Simulation summary

When CuPO3 in R-3, no. 148 is calculated with r2SCAN, the total magnetic moment per atom is 0.00 μ_B/atom.
We ran r²SCAN+rVV10 on In2Te5 (diindium pentatelluride) in Cmcm, no. 63 (spin polarization neglected) and found that its mean atomic volume is 32.2 Å³ per atom. Experiment gives In2Te5 (C2/c) a volume of 35.19 Å³/atom (diffraction).
When the (210) surface of Li2AuSn in F-43m is calculated with r2SCAN, the E_surf is 0.84 J m-2.
When zincblende gallium antimonide is calculated with LDA, the mean atomic volume is 27.7 Å³ per atom.
When the (230) facet of Ca11Cu4In9 in Cmmm, no. 65 is calculated with r²SCAN+rVV10, the electron work function is 3.52 eV.
When BaCu2SnS4 (CBTS) in P3_121, no. 152 is calculated with r²SCAN+rVV10, the total magnetic moment per atom is 0.00 μ_B/atom.
When Na3NbO4 (sodium orthoniobate) in Pmn2_1, no. 31 (spin polarization neglected) is calculated with r²SCAN+U+rVV10, the ΔHf is -2.43 eV atom⁻¹.
When Mg3WO6 in R-3 is calculated with r2SCAN, the modulus of rigidity (G) is 74 GPa and the elastic modulus (E) is 191 GPa.
We ran r2SCAN on the (100) facet of cubic double perovskite lead scandium tantalate and found that its E_surf is 1.05 J m-2.
When Mg4CdTe5 in P3m1, no. 156 is calculated with r2SCAN, the ΔHf is -0.96 eV atom⁻¹.
When the point defect H_{i} in Mg2HgTe3 in Cc, no. 9 is calculated with r²SCAN+rVV10, against HSE06's band edges, the deepest defect level measured from the nearest band edge is 0.85 eV, the depth of the donor charge transition level from the CBM is 0.85 eV, the acceptor ionisation energy (EA − EV) is 1.22 eV and the formation energy of interstitial H⁺ with the Fermi level at the valence band maximum is 0.60 eV.
When cubic YSn3 is calculated with r²SCAN+rVV10, the mean atomic volume is 25.5 Å³ per atom.
We ran r²SCAN+rVV10 on InAsSe in Pnma, no. 62 and found that its bulk modulus is 31 GPa.
We ran an estimate of Eu²⁺'s light (r²SCAN+U ΔSCF and a learned potential's force constants) on triclinic CaSi2O5 and found that its estimated Eu²⁺ Stokes shift is 0.36 eV and its estimated FWHM of the Eu²⁺ emission band at 300 K is 253 meV.
We ran r2SCAN on LaPO4 (lanthanum phosphate) in P2_1/c, no. 14 and found that its ΔHf is -3.31 eV atom⁻¹. Experimentally, it has a formation enthalpy of -1994 kJ/mol (powder, 298 K, oxide melt solution calorimetry).
When Ti3SnO8 in P2 is calculated with r2SCAN, the modulus of rigidity (G) is 92 GPa and the elastic modulus (E) is 242 GPa.
We ran r2SCAN on NaGaTe2 in I-42d, no. 122 and found that its density is 4.25 g/cm^3, its formation energy ΔEcp relative to the most competing phases is 5 meV atom⁻¹ and its cohesive energy is 2.83 eV atom⁻¹.
When CuAlSeS in Cc, no. 9 is calculated with r2SCAN, the density is 4.20 g/cm^3, the formation energy ΔEcp relative to the most competing phases is 5 meV atom⁻¹ and the cohesive energy is 4.10 eV atom⁻¹.
We ran r2SCAN on the (11-20) facet of Zr5Ga3C in P6_3/mcm, no. 193 and found that its E_surf is 1.87 J m-2.
We ran HSE06 on RbUBr6 in R-3 and found that its calculated energy gap is 2.86 eV.
When Cd24Be7PdSe32 in P-43m, no. 215 is calculated with r²SCAN+rVV10 (remark: the magnetic order is undecided), the maximum atomic magnetic moment μ_max is 0.82 Bohr magnetons, the net magnetization is 0.01 T and the magnitude of the spin polarization at the Fermi level is 100 %.
When Mg2GeSe4 in I-4, no. 82 is calculated with HSE06, the calculated energy gap is 2.60 eV. In experiments on Mg2GeSe4 (orthorhombic, Pnma), the band gap is 2.02 eV (single crystal).
When orthorhombic perovskite samarium scandate is calculated with HSE06 (remark: 4f levels left out), the calculated smallest direct gap is 6.25 eV. When SmScO3 (Pnma) is measured, the band gap is 5.55 eV (film, ellipsometry).
We ran r²SCAN+rVV10 on AcN (actinium nitride) in P6_3mc, no. 186 and found that its density is 8.12 g/cm^3, its formation energy ΔEcp relative to the most competing phases is 29 meV atom⁻¹ and its cohesive energy is 5.64 eV atom⁻¹.
We ran r2SCAN on the (001) surface of MnCo4Ga5 in P4/mmm (remark: on the Mn side of (001), next to Mn) and found that its dissociative adsorption barrier of gas-phase CH4 (r2SCAN) is 1.105 eV, its r2SCAN dissociative adsorption energy of CH4 (adjacent fragments) is 0.17 eV and its DFT-r2SCAN transition-state energy for bond cleavage in CH4 is 1.10 eV.
When wurtzite GaN in P63mc (no spin) is calculated with r2SCAN, the ΔHf is -0.65 eV atom⁻¹. When GaN (P63mc) is measured, the formation enthalpy is -37.7 kcal/mol (N2 equilibrium pressure).
When the point defect As_{Se} in Cd5Se4S in P3m1, no. 156 is calculated with r²SCAN+rVV10, against HSE06's band edges, the deepest defect level measured from the nearest band edge is 0.77 eV, the acceptor ionisation energy (EA − EV) is 0.80 eV, the defect capture barrier Eb (classical) is 0.23 eV and the E_peak of the acceptor emission is 0.50 eV.
When Nb54C in P4/mmm, no. 123 (spin polarization neglected) is calculated with r2SCAN, the ΔHf is -0.02 eV atom⁻¹.
We ran HSE06 on YSc5N6 in C2/m and found that its calculated smallest direct gap is 1.85 eV and its calculated band gap including spin-orbit coupling is 0.94 eV.
We ran r2SCAN on Cu4Al3 in Pm, no. 6 and found that its density is 5.98 g/cm^3, its formation energy ΔEcp relative to the most competing phases is 18 meV atom⁻¹, its cohesive energy is 3.98 eV atom⁻¹ and its electronic DOS g(EF) is 0.20 per eV per atom. As measured, Cu4Al3 (ζ) has a density of 5.6 g/cm³.
We ran r2SCAN on the (031) facet of Nb6Si5 in Ibam, no. 72 and found that its E_surf is 2.16 J m-2.
We ran r2SCAN on the point defect V_{Se}^{×} in Tm4SnSe3 in I4/mmm, no. 139 (remark: 4f moments left out) and found that its change in net spin moment caused by a single vacancy is 0.00 Bohr magnetons.